Computed values

Compound & Space group & Case & Theory & Remark & Result & measured \\
\hline
ordered Ba₂Sn₀.₅Ge₀.₅Se₀.₅S₃.₅ & P1 & - & DFT (PBEsol) & - & bulk modulus B 29 GPa & - \\
Ba₂FeO₂F₂ & I4/mmm & - & HSE06 hybrid DFT & - & formation energy from the elements -2.90 eV atom⁻¹ & - \\
Ag₃Al₂GaSe₆ & C2 & - & DFT-LDA & - & transverse elastic wave velocity in the polycrystal 1.909 km s⁻¹; Debye temperature from elastic constants 223.2 K & - \\
TiNb & Cmmm & - & r2SCAN-L & - & V/N 17.4 Å3/atom & - \\
ordered In₀.₅Ga₀.₅As₀.₅P₀.₅ & R3m & - & HISS & - & alloy formation enthalpy from the R-3m parent compounds InGaP₂ and InGaAs₂ 17.33 meV per atom & - \\
CsRb₂At₃ & P-3m1 & +1% biaxial strain in the (0001) plane & rSCAN & - & V/N 58.0 Å3/atom & - \\
Au3Ge & Pm-3m & - & vdW-DF3-opt2 & doubtful & mean Fermi speed 8.984 10⁵ m/s & - \\
HfTiCu & P4/mmm & - & HSE06 hybrid DFT & doubtful: the average over energy may be far from the value at the Fermi level itself, and can even change the other way & electronic density of states near the Fermi level (within about 0.2 eV) 0.371 states/eV per atom & - \\
FrRbSe₃S & Cm & - & SG4 & - & V/N 32.5 Å3/atom & - \\
CsRb2MgBr5 & Immm & - & PET-MAD-S 1.6+D3(BJ) (machine-learned potential) & without LO-TO splitting & highest-frequency Γ mode without LO–TO splitting 242 cm⁻¹ & - \\
WTi₃N₄ & P3m1 & - & PET-OMat-S (machine-learned potential) & - & formation energy from the elements -1.09 eV atom⁻¹ & - \\
TiAu₂ & I4/mmm & +1.6% uniaxial strain along [100] & DFT (PBEsol) & - & V/N 16.4 Å3/atom & unstrained TiAu2 (I4/mmm): volume 16.74 Å³/atom (diffraction) \\